First-principles data

When SrSc2HfO6 (Imm2) (+1.5% biaxial strain in the (001) plane) is calculated with r2SCAN+rVV10, the mean atomic volume is 12.8 Å3/atom.

Experimentally, InN (P63mc) has a volume of 15.39 Å³/atom (diffraction). When indium nitride (P6_3/mmc) is calculated with PET-OMat-S (machine-learned potential), the mean atomic volume is 13.5 Å3/atom.

When unstrained SiO2 (P3121) is measured, the volume is 12.58 Å³/atom (diffraction). When alpha-quartz silica (+2% uniaxial strain along [11-20]) is calculated with Vashishta (force field), the mean atomic volume is 12.7 Å3/atom.

When NbMoCN (P3m1) (+2.4% biaxial strain in the (0001) plane) is calculated with AM05, the mean atomic volume is 10.8 Å3/atom.

Measurements on BN (P63/mmc) find a volume of 9.04 Å³/atom (diffraction). We ran DFT-LDA on h-boron nitride (P6_3/mmc) and found that its mean atomic volume is 8.8 Å3/atom.

We ran PET-OMat-S (machine-learned potential) on K5CuSb2 (R-3m) (-1.2% biaxial strain in the (0001) plane) and found that its mean atomic volume is 36.0 Å3/atom.

When TiTa (Cmmm) is calculated with PET-MAD-S 1.6 (machine-learned potential) (remark: doubtful: it relaxed to a cell whose proportions differ from the given one's by over 8%), the mean atomic volume is 17.6 Å3/atom.

Experimentally, unstrained Cu2SnS3 (Cc) has a volume of 20.11 Å³/atom (diffraction). We ran PBE+D3 on mohite (dicopper tin trisulfide) (+1.6% biaxial strain in the (100) plane) and found that its mean atomic volume is 20.6 Å3/atom.